crystal & space group & theory & cell volume per atom [Å³/atom] & expt. \\
\hline
Sc4Pd2HgIn & C2/m & SevenNet-l3i5 (machine-learned potential) & 20 & - \\
Nb8Co12GaSiGe2 & P3m1 & DFT-PBEsol & 13 & - \\
Sc3HfZr2Ir6 & Cmmm & DFT-PBEsol & 17 & - \\
Sr2InSn & Fm-3m & PET-OMat-S (machine-learned potential) & 34 & - \\
Ca8Ga2Si & C2/m & MACE-MPA-0 (machine-learned potential) & 30 & - \\
Sc2Hf2Co3 & R-3m & PET-OMat-S (machine-learned potential) & 17 & - \\
HfZr2W3N6 & P3 & PET-MAD-S 1.6 (machine-learned potential) & 12 & - \\
Fe2CoNi2 & R-3m & EAM (force field) & 11 & - \\
chalcopyrite CdSiSb2 & - & mBEEF & 30 & - \\
InAl2AsSb2 & Imm2 & DFT-PBEsol & 29 & - \\
NaCl-type CoC & - & PET-OMat-S (machine-learned potential) & 8 & - \\
Ca2Cu2AsSb & P-6m2 & r2SCAN+rVV10 & 21 & - \\
Ag8Ga & I4/mmm & DFT-PBEsol & 17 & - \\
MgYPd & P-62m & PET-MAD-S 1.6 (machine-learned potential) & 22 & - \\
Rh5Cu & P4/mmm & DFT-PBEsol & 13 & - \\
Y2Cu2Ge & C2/m & DFT (r2SCAN) & 20 & - \\
Sc5Ni4Zn & P4/mmm & SevenNet-0 (machine-learned potential) & 16 & - \\
Zn2CdHgTeSe3 & Cm & hybrid DFT (HSE06) & 27 & - \\
Hf5ZrSi3 & Amm2 & DFT-PBEsol & 19 & - \\
alpha-cristobalite SiO2 & P41212 & DFT-PBEsol & 15 & volume = 14.35 Å³/atom (diffraction) \\
CoNi2Cu5 & R3m & DFT-PBEsol & 11 & - \\
Li2IrBr4Cl2 & P-1 & r2SCAN+D3(BJ) & 23 & - \\
InAl2GaBP5 & Cm & DFT-PBEsol & 20 & - \\
SrZnO2 & P3121 & MACE-MPA-0 (machine-learned potential) & 16 & SrZnO2 (Pnma): volume = 13.90 Å³/atom (diffraction) \\